- cubic AuPAs in P213, #198: DFT (PBEsol) mean atomic volume 18.6 Å3/atom
- orthorhombic discandium trisulfide (Sc2S3) in Fddd, #70, at a pressure of 0.5 GPa: r2SCAN meta-GGA mean atomic volume 21.2 Å3/atom
- chalcopyrite zinc tin diarsenide, +2.4% [110] uniaxial strain: DFT (PBEsol) mean atomic volume 25.4 Å3/atom; vs experiment: unstrained ZnSnAs2 (I-42d): volume 25.04 Å³/atom (diffraction)
- rhombohedral GaIn6P2Sb5 in R3m, #160: r2SCAN meta-GGA mean atomic volume 31.6 Å3/atom